Calculated properties

ScCu2InO4 (space group C2/m), -3% biaxial strain in the (010) plane / DFT (LDA) / energy relative to the unstrained cell 23.40 meV/atom / mean in-plane stress, positive in tension -9.827 GPa
orthorhombic Mn3Fe5 (space group Cmm2), at p = 9 GPa / DFT-PBEsol / longest distance from Fe to its first shell of neighbours 2.401 Å / change in volume -3.492 %
tetragonal perovskite strontium hafnate / DFT-PBE / lattice constant a 5.779 Å / lattice constant c 8.325 Å / density 7.504 g/cm³ / mean distance to the nearest neighbour 2.194 Å / shortest distance from Hf to another atom 2.081 Å [experiment: SrHfO3 (perovskite): density = 7.74 g/cm³ (from unit-cell volume)]
SnCdZn4O6 (space group Cm) / DFT-HSE06 / theoretical band gap 1.00 eV
monoclinic Co3PdSiGe (space group Pm) / SevenNet-0 (machine-learned potential) / formation energy -0.34 eV/atom
InGa3TeSe3 (space group P3m1) / PBE+D3(BJ) / bulk modulus 29 GPa
rhombohedral SbInSe2Te (space group R3m) / optB88-vdW / volume 29.7 Å³/atom
GaAlSb2 (space group Cm), +0.8% uniaxial strain along [001] / DFT (LDA) / volume 28.4 Å³/atom
Fe6PtNi5 (space group P4/mmm), +0.8% uniaxial strain along [110] / PET-OMat-S (machine-learned potential) / volume 11.8 Å³/atom
K2CuF4 (space group I4/mmm) / DFT-PBEsol (remark: not the ground state) / volume 15.0 Å³/atom [experiment: volume = 15.64 Å³/atom (diffraction)]
tetragonal Cd3BN3 (space group P4/mmm), +1% uniaxial strain parallel to [100] / DFT-PBEsol / lattice constant c 8.457 Å / density 6.998 g/cm³ / mean distance to the nearest neighbour 1.889 Å / shortest distance from B to its first shell of neighbours 1.357 Å / longest distance from B to its first shell of neighbours 1.357 Å / mean transverse strain -0.315 %
niobium dioxide, two-dimensional crystal / DFT-PBE / work function 7.03 eV
trigonal SnGe2SiO8 (space group P3), at p = 5 GPa / DFT-PBE / change in volume -10.54 %
cubic strontium ferrate(IV), (111)-layered antiferromagnetic order / DFT-PBEsol / volume 11.1 Å³/atom
Mo3Ag (space group Pm-3n) / SCAN / density of states within about 0.2 eV of the Fermi level 0.694 states/eV per atom
trigonal ZrGeSi2O8 (space group P3) / rigid-ion Morse (force field) / volume 20.3 Å³/atom